Compound; Case; Functional; Remark; Highest zone-center phonon frequency [cm-1]; experiment
rock-salt SrO; -2.4% uniaxial strain along [111]; r²SCAN+D4; without LO-TO splitting; 224; unstrained SrO (Fm-3m): highest zone-centre phonon = 224.2 cm⁻¹ (TO mode)